{"compound": "hafnium chromium nitride (HfCrN2)", "space_group": "Pmm2", "method": "GGA-PBE", "volume per atom [A^3/atom]": 10.1}
{"compound": "tetragonal O3PbTi", "space_group": "P4mm", "expt.": "a = 3.902, c = 4.147 Å (tetragonal)", "method": "GGA-PBEsol", "remark": "doubtful", "unit-cell edge length c [Å]": 4.190, "min. Ti–1NN distance [Å]": 1.776}
{"compound": "calcium zinc oxide (CaZn3O4)", "space_group": "Pmm2", "method": "GGA-PBEsol", "remark": "doubtful: it relaxed to a cell whose proportions differ from the given one's by over 8%", "average electron effective mass [m0]": 0.24}
{"compound": "InGaSe2", "system": "sheet, -0.8% uniaxial strain in its plane, at right angles to a shortest lattice vector", "method": "HSE06+D3(BJ)", "remark": "doubtful: the step to a band edge, which was taken from another method's bands, may not hold here", "theoretical VBM–CBM gap [eV]": 2.32}
{"compound": "magnesium mercury zinc sulfide (MgHgZn2S4)", "space_group": "P3m1", "system": "biaxially strained by -1.2% in the (0001) plane", "method": "GGA-PBE", "relative change in the (0001) interplanar spacing [%]": 0.857}
{"compound": "LuNiZn intermetallic", "space_group": "Pnma", "method": "GGA-PBE", "formation enthalpy [eV/atom]": -0.50}
{"compound": "NaCdSb", "space_group": "Pnma", "system": "+1.6% biaxial strain in the (001) plane", "method": "MACE-MPA-0 (machine-learned potential)", "E_strain [meV/atom]": 1.963, "mean biaxial stress (tension positive) [GPa]": 0.692}
{"compound": "gahnite (Al2O4Zn)", "system": "biaxially strained by +2.4% in the (001) plane", "expt.": "unstrained Al2O4Zn (Fd-3m): volume 9.44 Å³/atom (diffraction)", "method": "r²SCAN", "volume per atom [A^3/atom]": 9.6}